First-principles data

Task: estimate the vdW-DF-cx result for body-centered cubic V.
Answer: longitudinal wave velocity v_l 6.01 km/s, transverse sound speed c_T 2.19 km/s and Debye temperature (Θ_D) 303 K
In experiments on V (Im-3m), the longitudinal speed of sound is 6 km/s (polycrystal, 293 K), the transverse speed of sound is 2774 m/s (293 K) and the Debye temperature is 380 K (compiled low-temperature limit).

Task: estimate the LDA result for B1 YS.
Answer: longitudinal wave velocity v_l 5.95 km/s, transverse sound speed c_T 3.17 km/s and Debye temperature (Θ_D) 361 K
As measured, it has a longitudinal speed of sound of 5.794 km/s (single crystal, isotropic average of ultrasonic single-crystal elastic constants), a transverse speed of sound of 3.18 km/s (from the elastic constants, on a single crystal) and a Debye temperature of 387 K (NaCl structure, from elastic constants, from measured elastic constants).

Task: estimate the optB86b-vdW result for fcc Au.
Answer: longitudinal wave velocity v_l 3.15 km/s, transverse sound speed c_T 1.06 km/s and Debye temperature (Θ_D) 137 K
Experiment gives it a longitudinal speed of sound of 3.24 km/s (approximate), a transverse speed of sound of 1200 m/s (293 K, hard drawn) and a Debye temperature of 165 K (fcc, 0 K, calorimetric).

Q: What does PBEsol give for hcp Zn?
A: The longitudinal wave velocity v_l is 4.36 km/s, the transverse sound speed c_T is 2.43 km/s and the Debye temperature (Θ_D) is 326 K.
When Zn (P63/mmc) is measured, the longitudinal speed of sound is 4.21 km/s (298 K), the transverse speed of sound is 2421 m/s, or 2.421 km/s (293 K, rolled) and the Debye temperature is 235 K (calorimetric, heat capacity Debye fit).

Q: What does SCAN give for half-Heusler LuPtBi?
A: The longitudinal wave velocity v_l is 3.69 km/s, the transverse sound speed c_T is 1.99 km/s and the Debye temperature (Θ_D) is 230 K.
In experiments on LuPtBi (F-43m), the Debye temperature is 190 K (cubic half-Heusler, calorimetric, specific heat).

Q: What does BEEF-vdW give for rock-salt AgCl?
A: The longitudinal wave velocity v_l is 2.94 km/s, the transverse sound speed c_T is 1.19 km/s and the Debye temperature (Θ_D) is 140 K.
Experimentally, it has a longitudinal speed of sound of 3.132 km/s (rock salt, 293 K, Hill average of single-crystal constants, ultrasonic pulse), a transverse speed of sound of 1.194 km/s (rock salt, 293 K, Hill average of single-crystal constants, ultrasonic pulse) and a Debye temperature of 180 K (calorimetric, fit at T near theta/2).

Task: estimate the LDA result for A15 Nb3Ir.
Answer: longitudinal wave velocity v_l 5.75 km/s, transverse sound speed c_T 3.01 km/s and Debye temperature (Θ_D) 391 K
In the lab, Nb3Ir (Pm-3n) shows a Debye temperature of 409 K (polycrystal, calorimetric, low-temperature specific heat).

Q: What does SCAN give for LaAu2Ge2 (I4/mmm)?
A: The longitudinal wave velocity v_l is 3.72 km/s, the transverse sound speed c_T is 1.80 km/s and the Debye temperature (Θ_D) is 218 K.

Task: estimate the PBE+D3 result for rock-salt RbCl (Fm-3m).
Answer: longitudinal wave velocity v_l 3.11 km/s, transverse sound speed c_T 1.70 km/s and Debye temperature (Θ_D) 164 K
Measurements on it find a longitudinal speed of sound of 3.056 km/s (rock salt, 295 K, Hill average from single-crystal stiffnesses, ultrasonic pulse), a transverse speed of sound of 1.662 km/s (rock salt, 300 K, Hill average from single-crystal stiffnesses, ultrasonic pulse) and a Debye temperature of 161.5 K (NaCl structure, from elastic constants, zero pressure).

Task: estimate the BLYP result for Nb2AlC MAX phase (P6_3/mmc).
Answer: longitudinal wave velocity v_l 6.90 km/s, transverse sound speed c_T 4.07 km/s and Debye temperature (Θ_D) 541 K
Experiment gives it a longitudinal speed of sound of 7.125 km/s (polycrystal, ultrasonic speeds of sound), a transverse speed of sound of 4.306 km/s (polycrystal, ultrasonic speeds of sound) and a Debye temperature of 540 K (polycrystal, calorimetric, low-temperature heat capacity).

Task: estimate the revPBE+D3 result for Laves phase CsBi2.
Answer: longitudinal wave velocity v_l 2.38 km/s, transverse sound speed c_T 1.24 km/s and Debye temperature (Θ_D) 123 K
Experiment gives it a Debye temperature of 123 K (single crystal, calorimetric, low-temperature specific heat).

Task: estimate the rev-vdW-DF2 result for CsCl-type PdIn.
Answer: longitudinal wave velocity v_l 3.91 km/s, transverse sound speed c_T 1.67 km/s and Debye temperature (Θ_D) 213 K

Q: What does optB88-vdW give for Ca3Al2Si3O12 (Ia-3d)?
A: The longitudinal wave velocity v_l is 9.17 km/s, the transverse sound speed c_T is 5.37 km/s and the Debye temperature (Θ_D) is 808 K.
Experiment gives it a longitudinal speed of sound of 9.31 km/s (grossular, 298 K, Voigt-Reuss-Hill average), a transverse speed of sound of 5.43 km/s (grossular (garnet)) and a Debye temperature of 819 K (298 K, from elastic constants).

Task: estimate the rVV10 result for hexagonal BaSn5 (P6/mmm).
Answer: longitudinal wave velocity v_l 2.92 km/s, transverse sound speed c_T 1.47 km/s and Debye temperature (Θ_D) 153 K
As measured, it has a Debye temperature of 182 K (roughly, from the low-temperature heat capacity, on a single crystal).

Task: estimate the PBEsol result for PdPb2 (I4/mcm).
Answer: longitudinal wave velocity v_l 2.96 km/s, transverse sound speed c_T 1.32 km/s and Debye temperature (Θ_D) 156 K
Measurements on it find a Debye temperature of 147 K (single crystal, calorimetric, normal-state low-temperature specific heat).

Task: estimate the AM05 result for cubic SrF2 (Fm-3m).
Answer: longitudinal wave velocity v_l 5.16 km/s, transverse sound speed c_T 2.83 km/s and Debye temperature (Θ_D) 371 K
Measurements on it find a longitudinal speed of sound of 5.249 km/s (fluorite, 298 K, Hill average of single-crystal constants, ultrasonic pulse), a transverse speed of sound of 2.844 km/s (fluorite, 300 K, Hill average of single-crystal constants, ultrasonic pulse) and a Debye temperature of 382 K (fluorite, low-temperature limit).